According to a Pourbaix diagram (r2SCAN, with tabulated energies of ions and oxides), tetragonal dichromium boride (pH: 0) has an energy above the Pourbaix hull at pH = 0 and E = 0.3 V of 3.35 eV atom⁻¹, a fraction of non-O, non-H atoms dissolved or released as gas at pH 0 and 0.3 V of 100 % and a volume ratio of oxygen-containing solid products to the parent phase at pH 0 and 0.3 V of 0.0.
According to a Pourbaix diagram (r2SCAN, with tabulated energies of ions and oxides), InTi₃C₂ MAX phase (pH: 0) has an energy above the Pourbaix hull at pH = 0 and E = 0.3 V of 2.52 eV atom⁻¹, a fraction of non-O, non-H atoms dissolved or released as gas at pH 0 and 0.3 V of 100 % and a volume ratio of oxygen-containing solid products to the parent phase at pH 0 and 0.3 V of 0.0.